Calculated properties

With r²SCAN, we obtain for LuGa3O6 (Cm) a calculated band gap of 2.86 eV.
With HSE06@PBE, we obtain for a sheet of WSSe (R3m) (1 layer) a calculated band gap of 2.36 eV. In experiments on WSSe (R3m), the optical gap is 1.84 eV (film, 1 layer, photoluminescence band centre).
Calculations on TaNbCN (P3m1) with LDA yield a calculated band gap of 0.00 eV.
Calculations on a sheet of 1T-HfS2 (P-3m1) (1 layer) with PBEsol yield a calculated band gap of 1.10 eV. When HfS2 (P-3m1) is measured, the band gap is 1.96 eV (n-type).
With PBEsol, we obtain for PdAu4 (C2/m) a calculated band gap of 0.00 eV.
Calculations on zinc-blende InAs (F-43m) with HSE06 yield a calculated band gap of 0.00 eV. When InAs (F-43m) is measured, the band gap is 0.35 eV (300 K).
Calculations on FePdAs2Se2 (100) (P2_1) (17.5 Å film) with PBEsol (remark: doubtful) yield a calculated band gap of 0.00 eV.
With PBEsol, we obtain for SbTe2I (001) (Pmma) (17.0 Å film) a calculated band gap of 0.00 eV.
Calculations on Sn4As3 (10-11) (R-3m) (3.5 Å film) with r²SCAN yield a calculated band gap of 0.00 eV. When bulk Sn4As3 (laitakarite type, R-3m) is measured, the band gap is 0 eV (a metal, no gap).
Calculations on corundum-type In2O3 (R-3c) with RPBE yield a calculated band gap of 0.69 eV. In experiments on In2O3 (R-3c), the optical gap is 3.08 eV (rhombohedral (corundum-type), from the matched diffraction card and hexagonal indexing, powder, UV-visible absorption).
With HSE06@PBE, we obtain for zinc-blende GaN (F-43m) a calculated band gap of 3.04 eV. Experiment gives GaN (F-43m) a band gap of 3.3 eV (zincblende, 0 K).
With optB86b-vdW, we obtain for a nanosheet of epsilon-gallium monotelluride (2 layers) a calculated band gap of 1.00 eV. Experiment gives GaTe (C2/m) a band gap of 1.67 eV (nanostructure, 4 layers, room-temperature photoluminescence peak).
With r2SCAN+D3(BJ), we obtain for gamma-indium(II) selenide (R3m) a calculated band gap of 0.70 eV. When it is measured, the band gap is 1.26 eV (300 K, Photoluminescence).
With HSE06, we obtain for the (010) surface of marcasite-type RuAs2 (Pnnm) (12.3 Å film) a calculated band gap of 0.90 eV. When bulk RuAs2 (Pnnm) is measured, the band gap is 0.8 eV.
With HSE06, we obtain for the (110) surface of anatase (titanium(IV) oxide) (12.0 Å film) a calculated band gap of 3.80 eV. When bulk TiO2 (anatase, I41/amd) is measured, the band gap is 3.26 eV.
Calculations on ordered Mg0.5Zn0.5Te (11-20) (P3m1) (4.4 Å film) with HSE06@PBE yield a calculated band gap of 3.61 eV.
With AM05, we obtain for Al2InGa3As2N4 (P1) a calculated band gap of 1.32 eV.
With HSE06@PBE, we obtain for the (11-20) surface of digallium trisulfide (Ga2S3) (R-3c) (6.2 Å film) a calculated band gap of 2.14 eV. When bulk Ga2S3 (α, monoclinic, Cc) is measured, the optical gap is 3.44 eV.
Calculations on C11b Hf2Cu (001) (22.0 Å film) with PBEsol yield a calculated band gap of 0.00 eV.
With PBE, we obtain for a nanosheet of bismuth sulphide (Bi2S3) a calculated band gap of 1.39 eV.
Calculations on the (11-20) surface of LaAgO2 (R-3m) (3.8 Å film) with HSE06@PBE yield a calculated band gap of 4.02 eV.
Calculations on Lu2TaNbO8 (P2) with HSE06 yield a calculated band gap of 5.10 eV.
Calculations on TaMo4 (110) (I4/m) (9.9 Å film) with rev-vdW-DF2 yield a calculated band gap of 0.00 eV.
With PBE, we obtain for Al6As5P (010) (Cm) (6.0 Å film) a calculated band gap of 0.40 eV.